Simulation summary

monoclinic As2Te3
functional: r²SCAN+D3(BJ)
a-axis lattice constant: 14.57 angstrom
unit-cell parameter b: 4.019 angstrom
c lattice constant: 9.971 angstrom
mass density: 6.083 g/cm3
mean nearest-neighbor separation: 2.703 angstrom
interaxial angle β in the conventional cell: 94.97 degrees
experimental value: a = 14.342, b = 4.016, c = 9.89 Å (300 K, powder X-ray diffraction, on the paper's own axes), density = 6.25 g/cm³ (monoclinic)

orthorhombic Ge2N2O (space group Imm2, No. 44)
functional: MACE-MPA-0+D3(BJ) (machine-learned potential)
average volume per atom: 13.7 Å3/atom
experimental value: Ge2N2O (Cmc21): volume = 13.68 Å³/atom (diffraction)